Calculated properties

* AlB₂N₂P in P3m1, (0001) biaxial strain, ε = -2%: DFT (PBEsol) ΘD (elastic) 884.6 K
* WTaCSi in P3m1: DFT (PBEsol) ΘD (elastic) 430.0 K
* PbTe (lead telluride) in P-6m2: DFT (PBEsol) ΘD (elastic) 124.5 K [experiment: PbTe (rocksalt, Fm-3m): Debye temperature = 168 K (single crystal, calorimetric, thermal relaxation calorimetry)]
* HfNbGe₂ in P4/mmm: DFT (PBEsol) ΘD (elastic) 304.1 K